DFT results

Calculations on francium osmium hydride (Fr3OsH7) in Fmm2, orthorhombic with HSE06 yield a calculated direct band gap of 2.96 eV, a calculated band gap with SOC of 2.84 eV and a calculated minimum direct band gap with spin-orbit coupling of 2.84 eV.

With HSE06, we obtain for rubidium sodium neptunium bromide (RbNaNp2Br8) in P-1, triclinic a calculated direct band gap of 3.22 eV.

Calculations on CaP2S6 in C2/c with HSE06 yield a calculated direct band gap of 3.11 eV and a calculated band gap with SOC of 3.11 eV.

Calculations on LiScGe2O6 in P2_1/c, monoclinic with HSE06 yield a calculated direct band gap of 5.70 eV and a calculated band gap with SOC of 5.70 eV.

With HSE06, we obtain for TlUO2(HSeO3)(SeO3) in P2_1/c, monoclinic a calculated direct band gap of 3.86 eV, a calculated band gap with SOC of 3.63 eV and a calculated minimum direct band gap with spin-orbit coupling of 3.64 eV.

Calculations on cesium potassium cerium fluoride (Cs3K2CeF9) in P-3m1, trigonal with HSE06 yield a calculated direct band gap of 3.60 eV and a calculated band gap with SOC of 3.52 eV.

With HSE06, we obtain for ordered Ge0.4375Si0.5625 in P1, triclinic a calculated direct band gap of 1.10 eV and a calculated band gap with SOC of 0.99 eV.

Calculations on DMACuCl3 in C2/c, monoclinic with HSE06 yield a calculated direct band gap of 2.88 eV.

As measured, S (Fddd) has a band gap of 2.65 eV (direct). With HSE06, we obtain for gamma-elemental sulfur in P2/c, monoclinic a calculated direct band gap of 3.13 eV and a calculated band gap with SOC of 3.11 eV.

In the lab, AlH3 (R-3c) shows an optical gap of 3.72 eV (powder, UV-vis diffuse reflectance absorption edge). Calculations on aluminum trihydride in Fd-3m, cubic with HSE06 yield a calculated direct band gap of 4.56 eV and a calculated band gap with SOC of 4.32 eV.

Calculations on BaPbSn2Se4 in P2/m with HSE06 yield a calculated direct band gap of 0.74 eV, a calculated band gap with SOC of 0.31 eV and a calculated minimum direct band gap with spin-orbit coupling of 0.31 eV.

Calculations on NaGaO2 in R-3m with HSE06 yield a calculated direct band gap of 5.24 eV and a calculated band gap with SOC of 5.03 eV.

Calculations on Bi(HF)(BF4)2F in P21/m with HSE06 yield a calculated direct band gap of 7.69 eV, a calculated band gap with SOC of 5.92 eV and a calculated minimum direct band gap with spin-orbit coupling of 5.94 eV.

With HSE06, we obtain for indium aluminum telluride (InAlTe3) in Cc, monoclinic a calculated direct band gap of 1.86 eV, a calculated band gap with SOC of 1.43 eV and a calculated minimum direct band gap with spin-orbit coupling of 1.66 eV.

Calculations on holmium platinum fluoride (HoPtF7) in P2_1/c, monoclinic with HSE06 (remark: 4f levels left out) yield a calculated direct band gap of 4.62 eV, a calculated band gap with SOC of 4.43 eV and a calculated minimum direct band gap with spin-orbit coupling of 4.43 eV.

Calculations on PbP2O7 in P2_1, monoclinic with HSE06 yield a calculated direct band gap of 3.65 eV, a calculated band gap with SOC of 3.67 eV and a calculated minimum direct band gap with spin-orbit coupling of 3.68 eV.

With HSE06, we obtain for lanthanum bismuth oxide (LaBiO3) in R-3, rhombohedral a calculated direct band gap of 4.09 eV, a calculated band gap with SOC of 3.93 eV and a calculated minimum direct band gap with spin-orbit coupling of 3.93 eV.

Calculations on C6H6F4N4O8 in P21/c with HSE06 yield a calculated direct band gap of 5.88 eV and a calculated band gap with SOC of 5.88 eV.

With HSE06, we obtain for VH2Cl6 in C2, monoclinic a calculated direct band gap of 2.25 eV.

With HSE06, we obtain for struvite (NH4MgPO4·6H2O) a calculated direct band gap of 6.76 eV and a calculated band gap with SOC of 6.72 eV.

Calculations on Na2CeTeO6 in R-3, rhombohedral with HSE06 yield a calculated direct band gap of 3.83 eV, a calculated band gap with SOC of 3.66 eV and a calculated minimum direct band gap with spin-orbit coupling of 3.77 eV.

With r2SCAN, we obtain for Fr2(NO2)(NO3) in Ima2, orthorhombic a calculated direct band gap of 2.91 eV, a calculated band gap with SOC of 2.86 eV and a calculated minimum direct band gap with spin-orbit coupling of 2.91 eV.

With HSE06, we obtain for potassium gadolinium telluride (KGdTe4) in P4/nbm, tetragonal a calculated direct band gap of 0.89 eV and a calculated band gap with SOC of 0.68 eV.

Calculations on Fr5AgO2Te in P4/mmm, tetragonal with HSE06 yield a calculated direct band gap of 1.79 eV, a calculated band gap with SOC of 1.76 eV and a calculated minimum direct band gap with spin-orbit coupling of 1.80 eV.